formula; space group; case; method; result; experiment
BaBi₂InLi; No. 119; -; DFT (LDA); formation energy -0.6 eV/atom; -
CoPt₈; No. 139; under biaxial strain of +1.5% in the (001) plane; r2SCAN+rVV10; volume 15 Å³/atom; -
Au₂CoRu; No. 119; -; DFT-HSE06; formation energy 0.1 eV/atom; -
ordered Sn₀.₅Ge₀.₅; No. 166; -; DFT-r2SCAN; volume 29 Å³/atom; -
Cu₂GaInS₄; No. 82; uniaxially strained by +0.75% along [110]; MS2; theoretical smallest direct gap 0.642 eV; -
MnRu₂Sc₂Sn; No. 164; -; r2SCAN+rVV10; magnetic moment 0.5 μB/atom; -
Ag3Sb; Pmmn; +1.5% biaxial strain in the (010) plane; DFT-PBEsol; volume 19 Å³/atom; unstrained Ag3Sb (Pmmn): volume = 19.03 Å³/atom (diffraction)
ordered Cd₀.₂₅Zn₀.₇₅Te; No. 115; under biaxial strain of +0.8% in the (001) plane; PBEsol+U; "energy relative to the unstrained cell 0.572 meV/atom; mean in-plane stress, positive in tension 0.449 GPa"; -